First-principles data

Formula & Symmetry & measured & Theory & Result \\
\hline
TiGaSi & Cmcm & - & r2SCAN & density 5.39 g cm⁻³; decomposition energy (negative if stable) 25 meV/atom; E$_{coh}$ per atom 4.57 eV per atom; Fermi-level density of states 0.50 per eV per atom \\
Sr$_2$Si$_5$N$_8$ & Pmn2$_1$ & band gap 4.68 eV (orthorhombic, powder, diffuse reflection spectroscopy) & r2SCAN & computed minimum direct band gap 3.76 eV \\
(001) Hg$_3$BeS$_4$ surface & I-42m & - & the study of adsorption in HSE06+D4 (starting from r2SCAN+rVV10's structures) & ΔE_H* (HSE06+D4) 0.75 eV \\
Na$_6$U$_2$Mo$_4$O$_{21}$ & P-1 & - & r2SCAN & density 4.75 g cm⁻³; decomposition energy (negative if stable) -7 meV/atom; E$_{coh}$ per atom 5.50 eV per atom \\
B3 BeTe & - & - & r2SCAN, without spin-orbit coupling, averaged at 300 K, over all directions & average hole effective mass 0.41 m_0 \\
Ni$_{16}$Sn$_{15}$AsO$_{48}$ & R3 & - & r2SCAN+U & density 6.65 g cm⁻³; decomposition energy (negative if stable) 72 meV/atom \\
Ta3Se2 & I4/mmm & - & vdW-DF-cx & density 12.24 g cm⁻³; decomposition energy (negative if stable) 30 meV/atom; Fermi-level density of states 0.42 per eV per atom \\
(210) AlSb$_{15}$Br$_{48}$ surface & Cm & - & r2SCAN+rVV10 & surface energy σ 0.17 J m⁻² \\